{"compound": "intermetallic V5Pd", "space_group": "Cmmm, #65", "system": "-2.25% uniaxial strain along [001]", "method": "r2SCAN", "unit-cell parameter a [Å]": 4.406, "b [Å]": 12.37, "cell length c [Å]": 2.933, "density ρ [g/cc]": 7.503, "mean nearest-neighbour (NN) spacing [Å]": 2.490, "minimum first-shell distance around V [Å]": 2.449}
{"compound": "In2TaNbO8 (indium tantalum niobium oxide)", "space_group": "P2, #3", "method": "r2SCAN", "unit-cell parameter a [Å]": 4.850, "b [Å]": 5.798, "cell length c [Å]": 5.162, "density ρ [g/cc]": 7.226, "mean nearest-neighbour (NN) spacing [Å]": 1.959, "β (conventional cell) [degrees]": 91.18}
{"compound": "C5Si2TiW2", "space_group": "R3m, #160", "method": "r2SCAN", "unit-cell parameter a [Å]": 3.149, "cell length c [Å]": 41.50, "density ρ [g/cc]": 7.432, "mean nearest-neighbour (NN) spacing [Å]": 1.945, "minimum first-shell distance around Ti [Å]": 1.980, "longest Ti–X distance (X = first-shell neighbor) [Å]": 2.127}
{"compound": "ZrTe2 (zirconium telluride)", "space_group": "R-3m, #166", "system": "at 4.5 GPa", "method": "r2SCAN+D3(BJ)", "unit-cell parameter a [Å]": 3.852, "cell length c [Å]": 19.82, "density ρ [g/cc]": 6.777, "mean nearest-neighbour (NN) spacing [Å]": 2.862, "minimum first-shell distance around Zr [Å]": 2.862, "longest Zr–X distance (X = first-shell neighbor) [Å]": 2.862, "lab value": "ZrTe2 (P-3m1) at ambient pressure: density 6.38 g/cm³"}
{"compound": "NdFeSi3 (neodymium iron silicide)", "space_group": "Fmm2, #42", "method": "PBEsol", "remark": "doubtful", "unit-cell parameter a [Å]": 5.709}
{"compound": "Sr2RuH6 (strontium ruthenium hydride)", "space_group": "Fm-3m, #225", "method": "r2SCAN", "unit-cell parameter a [Å]": 7.591, "density ρ [g/cc]": 4.287, "mean nearest-neighbour (NN) spacing [Å]": 1.933, "Sr–neighbour distance averaged over the 12 closest atoms [Å]": 2.690, "lab value": "a = 7.6 Å (fluorite-type metal lattice, X-ray powder diffraction), density 4.25 g/cm³ (fluorite-type metal lattice)"}
{"compound": "hexagonal WC", "space_group": "P-6m2", "method": "r2SCAN", "unit-cell parameter a [Å]": 2.912, "cell length c [Å]": 2.836, "density ρ [g/cc]": 15.62, "mean nearest-neighbour (NN) spacing [Å]": 2.199, "minimum first-shell distance around C [Å]": 2.199, "longest C–X distance (X = first-shell neighbor) [Å]": 2.199, "lab value": "a = 2.906, c = 2.838 Å (hexagonal, X-ray diffraction), density 15.7 g/cm³ (α, hexagonal, 293 K)"}
{"compound": "AlAs2Ga2InN2", "space_group": "Pm, #6", "system": "at 2 GPa", "method": "r2SCAN", "unit-cell parameter a [Å]": 6.350, "b [Å]": 3.542, "cell length c [Å]": 6.360, "density ρ [g/cc]": 5.608, "mean nearest-neighbour (NN) spacing [Å]": 2.120, "minimum first-shell distance around As [Å]": 2.331}
{"compound": "Pt2S2SeTe5Zr2", "space_group": "Cm, #8", "method": "PBEsol", "unit-cell parameter a [Å]": 12.23, "b [Å]": 7.490, "cell length c [Å]": 8.769, "density ρ [g/cc]": 7.766, "mean nearest-neighbour (NN) spacing [Å]": 2.582, "β (conventional cell) [degrees]": 133.9}
{"compound": "intermetallic Ti2TaMo3", "space_group": "Cmmm, #65", "system": "+2% uniaxial strain along [100]", "method": "r2SCAN", "unit-cell parameter a [Å]": 4.618, "b [Å]": 13.12, "cell length c [Å]": 3.186, "density ρ [g/cc]": 9.717, "mean nearest-neighbour (NN) spacing [Å]": 2.688, "minimum first-shell distance around Ta [Å]": 2.734}
{"compound": "LaScO3 (lanthanum scandium oxide)", "space_group": "P6_3/mmc, #194", "method": "HSE06", "unit-cell parameter a [Å]": 3.749, "cell length c [Å]": 12.31, "density ρ [g/cc]": 5.136, "mean nearest-neighbour (NN) spacing [Å]": 2.127, "lab value": "LaScO3 (perovskite, Pnma): density 5.786 g/cm³ (from unit-cell volume)"}
{"compound": "Ga2AlB2N5", "space_group": "Imm2", "system": "at 2 GPa", "method": "r2SCAN+rVV10", "unit-cell parameter a [Å]": 2.879, "b [Å]": 14.40, "cell length c [Å]": 4.191, "density ρ [g/cc]": 4.932, "mean nearest-neighbour (NN) spacing [Å]": 1.685, "minimum first-shell distance around Al [Å]": 1.865}
{"compound": "intermetallic CaYPt2", "space_group": "P4/mmm, #123", "system": "-0.75% uniaxial strain along [001]", "method": "r2SCAN", "unit-cell parameter a [Å]": 3.491, "cell length c [Å]": 6.919, "density ρ [g/cc]": 10.23, "mean nearest-neighbour (NN) spacing [Å]": 2.981, "minimum first-shell distance around Pt [Å]": 2.947, "longest Pt–X distance (X = first-shell neighbor) [Å]": 3.697}
{"compound": "Pb3CdSe4", "space_group": "C2/m", "system": "-0.75% biaxial strain in the (010) plane", "method": "r2SCAN", "unit-cell parameter a [Å]": 14.07, "b [Å]": 4.309, "cell length c [Å]": 7.391, "density ρ [g/cc]": 7.903, "mean nearest-neighbour (NN) spacing [Å]": 2.924, "minimum first-shell distance around Pb [Å]": 2.976}
{"compound": "NaAcPb2Se4 (sodium actinium lead selenide)", "space_group": "I4/mmm, #139", "method": "r2SCAN", "unit-cell parameter a [Å]": 6.198, "cell length c [Å]": 12.42, "density ρ [g/cc]": 6.822, "mean nearest-neighbour (NN) spacing [Å]": 3.099}
{"compound": "GeSi5", "space_group": "I-4m2, #119", "system": "-2.4% uniaxial strain along [001]", "method": "r2SCAN", "unit-cell parameter a [Å]": 3.897, "cell length c [Å]": 16.01, "density ρ [g/cc]": 2.909, "mean nearest-neighbour (NN) spacing [Å]": 2.356, "minimum first-shell distance around Ge [Å]": 2.382, "longest Ge–X distance (X = first-shell neighbor) [Å]": 2.382}
{"compound": "CoAlGe (cobalt aluminum germanide)", "space_group": "P4/nmm, #129", "method": "r2SCAN", "unit-cell parameter a [Å]": 3.923, "cell length c [Å]": 5.482, "density ρ [g/cc]": 6.241, "mean nearest-neighbour (NN) spacing [Å]": 2.450, "minimum first-shell distance around Al [Å]": 2.467, "longest Al–X distance (X = first-shell neighbor) [Å]": 2.949}
{"compound": "intermetallic InCu2Bi", "space_group": "Pmmn, #59", "method": "r2SCAN", "unit-cell parameter a [Å]": 4.312, "b [Å]": 5.092, "cell length c [Å]": 7.221, "density ρ [g/cc]": 9.446, "mean nearest-neighbour (NN) spacing [Å]": 2.614}
{"compound": "B1 SSc", "method": "r2SCAN", "unit-cell parameter a [Å]": 5.217, "density ρ [g/cc]": 3.604, "mean nearest-neighbour (NN) spacing [Å]": 2.608, "S–neighbour distance averaged over the 6 closest atoms [Å]": 2.608, "lab value": "a = 5.166 Å (diffraction), density 3.66 g/cm³ (NaCl type, 298 K)"}
{"compound": "BiInO3 (bismuth indium oxide)", "space_group": "R3c, #161", "method": "PBEsol", "unit-cell parameter a [Å]": 5.837, "cell length c [Å]": 14.58, "density ρ [g/cc]": 8.613, "mean nearest-neighbour (NN) spacing [Å]": 2.162, "Bi–neighbour distance averaged over the 6 closest atoms [Å]": 2.389}
{"compound": "Pb2Se6Te", "space_group": "C2/m, #12", "method": "PBEsol", "unit-cell parameter a [Å]": 13.63, "b [Å]": 4.013, "cell length c [Å]": 8.843, "density ρ [g/cc]": 6.973, "mean nearest-neighbour (NN) spacing [Å]": 2.707, "β (conventional cell) [degrees]": 90.28}
{"compound": "epsilon-NNi3", "method": "r2SCAN", "unit-cell parameter a [Å]": 4.573, "cell length c [Å]": 4.240, "density ρ [g/cc]": 8.221, "mean nearest-neighbour (NN) spacing [Å]": 1.865, "minimum first-shell distance around Ni [Å]": 1.865, "longest Ni–X distance (X = first-shell neighbor) [Å]": 1.865, "lab value": "a = 4.622, c = 4.306 Å; NNi3 (hexagonal, P6322): density 7.66 g/cm³"}
{"compound": "BeCd3S2Te2", "space_group": "P3m1, #156", "system": "at 6 GPa", "method": "HSE06", "unit-cell parameter a [Å]": 4.063, "cell length c [Å]": 13.73, "density ρ [g/cc]": 5.631, "mean nearest-neighbour (NN) spacing [Å]": 2.390, "average nearest-neighbor distance at the 4-coordinate Be site [Å]": 2.361}
{"compound": "BI3", "space_group": "P6_3/m, #176", "system": "at 2 GPa", "method": "HSE06+D3", "unit-cell parameter a [Å]": 6.748, "cell length c [Å]": 6.879, "density ρ [g/cc]": 4.794, "mean nearest-neighbour (NN) spacing [Å]": 2.101, "minimum first-shell distance around B [Å]": 2.101, "longest B–X distance (X = first-shell neighbor) [Å]": 2.101, "lab value": "BI3 (P63/m) at ambient pressure: a = 6.991 Å (diffraction), density 3.96 g/cm³ (298 K)"}
{"compound": "GeBi2Te4", "space_group": "R-3m", "system": "-1.5% uniaxial strain along [0001]", "method": "r2SCAN+rVV10", "unit-cell parameter a [Å]": 4.348, "cell length c [Å]": 41.34, "density ρ [g/cc]": 7.367, "mean nearest-neighbour (NN) spacing [Å]": 3.027, "minimum first-shell distance around Bi [Å]": 3.050, "longest Bi–X distance (X = first-shell neighbor) [Å]": 3.255, "lab value": "unstrained GeBi2Te4 (R-3m): a = 4.28, c = 39.2 Å (diffraction); unstrained GeBi2Te4 (hexagonal, R-3m): density 7.54 g/cm³ (experimental density)"}
{"compound": "ordered AlAs0.8Sb0.2", "space_group": "Imm2, #44", "method": "r2SCAN", "unit-cell parameter a [Å]": 4.086, "b [Å]": 20.44, "cell length c [Å]": 5.768, "density ρ [g/cc]": 3.835, "mean nearest-neighbour (NN) spacing [Å]": 2.478}
{"compound": "ordered chalcopyrite P2SnZn", "system": "+0.8% uniaxial strain along [001]", "method": "HSE06", "unit-cell parameter a [Å]": 5.654, "cell length c [Å]": 11.44, "density ρ [g/cc]": 4.469, "mean nearest-neighbour (NN) spacing [Å]": 2.430, "minimum first-shell distance around Zn [Å]": 2.401, "longest Zn–X distance (X = first-shell neighbor) [Å]": 2.401, "lab value": "unstrained P2SnZn (I-42d): a = 5.65, c = 11.3 Å; unstrained P2SnZn (chalcopyrite, I-42d): density 4.53 g/cm³ (from lattice constants)"}
{"compound": "Cd5HgSe4Te2", "space_group": "P3m1, #156", "system": "+3% uniaxial strain along [11-20]", "method": "r2SCAN", "unit-cell parameter a [Å]": 4.428, "cell length c [Å]": 21.62, "density ρ [g/cc]": 5.904, "mean nearest-neighbour (NN) spacing [Å]": 2.687, "minimum first-shell distance around Cd [Å]": 2.658, "longest Cd–X distance (X = first-shell neighbor) [Å]": 2.842}
{"compound": "Pd3Se2 (palladium selenide)", "space_group": "R32, #155", "method": "r2SCAN", "unit-cell parameter a [Å]": 6.457, "cell length c [Å]": 7.852, "density ρ [g/cc]": 8.384, "mean nearest-neighbour (NN) spacing [Å]": 2.544}
{"compound": "intermetallic CoPt8", "space_group": "I4/mmm, #139", "system": "+1.5% biaxial strain in the (001) plane", "method": "r2SCAN", "unit-cell parameter a [Å]": 8.431, "cell length c [Å]": 3.822, "density ρ [g/cc]": 19.80, "mean nearest-neighbour (NN) spacing [Å]": 2.727, "minimum first-shell distance around Pt [Å]": 2.717, "longest Pt–X distance (X = first-shell neighbor) [Å]": 2.874}
{"compound": "PdF4 (palladium fluoride)", "space_group": "I4_1md, #109", "method": "r2SCAN", "unit-cell parameter a [Å]": 6.580, "cell length c [Å]": 5.826, "density ρ [g/cc]": 4.804, "mean nearest-neighbour (NN) spacing [Å]": 1.883, "⟨d_NN⟩ for F [Å]": 1.893}
{"compound": "CaHgO2", "space_group": "P63/mmc", "method": "r2SCAN", "unit-cell parameter a [Å]": 3.575, "cell length c [Å]": 12.47, "density ρ [g/cc]": 6.564}